First-principles data

hexagonal ZrCoHg in P-62m was studied in DFT-r2SCAN (remark: doubtful: the cell isn't fully relaxed), where its computed band gap equals 0.00 eV.
Within DFT-HSE06, orthorhombic ordered Cd0.2Hg0.4Zn0.4Se(100) surface in Imm2 (thickness t = 4.2 Å) is found to have a computed band gap of 2.20 eV.
Within HISS, a sheet of CuF3 in C2/m (1 layer) is found to have a computed band gap of 4.62 eV.
Within BEEF-vdW, monoclinic Ca8Ga2Si(110) surface in C2/m (thickness t = 9.9 Å) is found to have a computed band gap of 0.00 eV.
tetragonal UWN4 in P4/mmm was studied in PBEsol+SOC, where its computed band gap equals 0.00 eV.
rhombohedral Cs5CuBi2(11-20) surface in R-3m (thickness t = 16.1 Å) was studied in HISS+SOC, where its computed band gap equals 0.24 eV.
Within DFT-HSE06, tetragonal Rh4Ni5(100) surface in I4/mmm (thickness t = 11.6 Å) is found to have a computed band gap of 0.00 eV.
tetragonal RbMgBi in P4/nmm was studied in DFT-HSE06, where its computed band gap equals 0.88 eV.
Within DFT-PBEsol, orthorhombic Mg3ZrPt2(110) surface in Pmc2_1 (thickness t = 11.2 Å) is found to have a computed band gap of 0.00 eV.
Within PBEsol+DMFT, tetragonal ScTi2Fe3 in P4/mmm is found to have a computed band gap of 0.00 eV.
In3Al6BC2 in C2/m was studied in DFT-HSE06, where its computed band gap equals 0.00 eV.
Within DFT-HSE06, hexagonal ScZr3In3(0001) surface in P6_3/m (thickness t = 7.3 Å) is found to have a computed band gap of 0.00 eV.
cubic RhInBi(110) surface in F-43m (thickness t = 11.4 Å) was studied in r2SCAN+SOC, where its computed band gap equals 0.00 eV.
Within vdW-DF2, tetragonal Tl2ZnSiTe4(100) surface in I-42m (thickness t = 12.5 Å) is found to have a computed band gap of 0.69 eV.
Within DFT-r2SCAN, orthorhombic ordered HgS0.5Te0.5 in Fdd2 is found to have a computed band gap of 0.00 eV.
Within DFT-HSE06, monoclinic TaNb11 in P2/m is found to have a computed band gap of 0.00 eV.
Within HSE06@PBE, the (001) surface of Al2Ge2O7 in C2/c (13.7 Å film) is found to have a computed band gap of 5.39 eV.
Within HISS, rhombohedral MgZn5Sc3As6 in R3 is found to have a computed band gap of 0.00 eV.
Within DFT-PBEsol, orthorhombic CoCrP2(010) surface in Pmc2_1 (thickness t = 11.5 Å) is found to have a computed band gap of 0.00 eV.
rhombohedral Ca3WO6 in R-3 was studied in DFT (LDA), where its computed band gap equals 3.30 eV. As measured, Ca3WO6 (P21/c) has a band gap of 3.6 eV (powder, diffuse reflectance).
L21 ScCu2Ga(110) surface (thickness t = 4.3 Å) was studied in DFT-HSE06, where its computed band gap equals 0.00 eV.
monoclinic BiGaSe3(010) surface in P2_1/m (thickness t = 15.6 Å) was studied in DFT-HSE06 (remark: doubtful: the cells may differ in a second way, such as a distortion that only some of them made, so their differences needn't come from the stated change), where its computed band gap equals 1.55 eV.
hexagonal GaAl5 in P-6m2 was studied in HISS+SOC, where its computed band gap equals 0.00 eV.
orthorhombic ZnSe(100) surface in Pmmn (thickness t = 4.0 Å) was studied in DFT-HSE06, where its computed band gap equals 3.50 eV. Measurements on bulk ZnSe (phase not stated) find a band gap of 2.7 eV (300 K, direct; zincblende and wurtzite not distinguished).